Simulation summary

HSE06@PBE predicts that ordered MoS₁.₅Se₀.₅ in P3m1 (+0.5% [11̄00] uniaxial strain) has a calculated band gap of 1.2 eV. When MoS1.5Se0.5 (alloy, P63/mmc) is measured, the optical gap is 1.79 eV (1 layer, photoluminescence).
TPSS gives TiPtS4 in P2/m (at 6 GPa) (remark: doubtful: so small a gap may close between the k-points) a calculated band gap of 0.0 eV.